DFT results

When NaScSe2 [#166] is calculated with HSE, the calculated bandgap is 2.18 eV. When ordered Sr0.5Ca0.5Se [#141] is calculated with HSE, the average volume per atom is 28.6 Å³ per atom. When Suzuki-type Li6CoCl8 is calculated with r²SCAN, the average volume per atom is 17.8 Å³ per atom. In the lab, it shows a volume of 17.99 Å³/atom (diffraction). We ran r²SCAN+rVV10 on Lu2MgSe4 [#74] and found that its formation energy from the elements is -1.88 eV atom⁻¹. When LiBO2 [P21] is calculated with the Bethe-Salpeter equation (on r²SCAN's bands), the BSE-calculated electron–hole binding energy of the lowest-lying spin-singlet exciton is 1.898 eV, the energy of the first bright exciton relative to the lowest singlet exciton is 772 meV, the E(first non-dark singlet) − E(S_1) is 284 meV, the first bright exciton's total oscillator strength is 1.31 per nm³, the oscillator strength of the first bright exciton along its strongest polarization direction is 3.9 per nm³ and the energy of the lowest singlet exciton relative to the lowest triplet is 194.7 meV. When Ra2MnSiO6 [P21] is calculated with r²SCAN+U, the energy of antiparallel relative to parallel spins with identical cell and atomic positions is -116.2 meV per magnetic atom, the Δ(E_AFM − E_FM) per +1% volumetric strain is 3.15 meV per magnetic atom, the (V_↑↑ − V_↑↓)/V_↑↓ is 0.46 % and the moment magnitude with parallel spin alignment relative to that with antiparallel alignment is 1.02. We ran r²SCAN on LuZr4Tl3 [#140] and found that its density ρ is 10.13 g/cc, its formation energy with respect to competing phases is 59 meV/atom, its cohesion energy is 4.34 eV atom⁻¹ and its N(E_F) is 0.46 per eV per atom. When ScFeGe [#189] is calculated with PET-OMat, quasi-harmonic to first order, on a structure that the potential relaxed and DFT didn't, the linear thermal expansion coefficient α_c at 300 K calculated with a machine learning interatomic potential is 10.4 ×10⁻⁶ K⁻¹.